Task: estimate the MS0 result for NiAg2CuO4 (P2/m).
Answer: theoretical band gap 0.00 eV

When unstrained ZrO2 (phase not stated) is measured, the band gap is 5.8 eV.
Task: estimate the DD-RSH-CAM result for ZrO2 (Pca21) (+4.5% shear strain between [010] and [100]).
Answer: theoretical band gap 6.44 eV

Q: What does hybrid DFT (HSE06) give for trigonal Ba3As2S8 (P-3m1, #164) (-1.5% equibiaxial strain in (0001))?
A: The theoretical band gap is 2.22 eV.

Task: estimate the DFT (r2SCAN) result for hexagonal LaFe2Ga (P63/mmc, #194) (lattice parameters set to LaFe2Si values).
Answer: theoretical band gap 0.00 eV

Experiment gives unstrained Rb2Cu2TiS4 (P42/mcm) a band gap of 2.19 eV (optical absorption).
Q: What does WC give for tetragonal Rb2Cu2TiS4 (P42/mcm, #132) (+0.5% equibiaxial strain in (001))?
A: The theoretical band gap is 1.64 eV.

Task: estimate the hybrid DFT (HSE06) result for monoclinic CsRbAgBi (P21/m, #11).
Answer: theoretical band gap 1.27 eV

Task: estimate the hybrid DFT (HSE06) result for orthorhombic FeBi2O6 (Pnnm, #58) (under an applied pressure of 20 GPa).
Answer: theoretical band gap 0.00 eV

Q: What does r2SCAN-L give for In2S (C2/m)?
A: The theoretical band gap is 0.00 eV.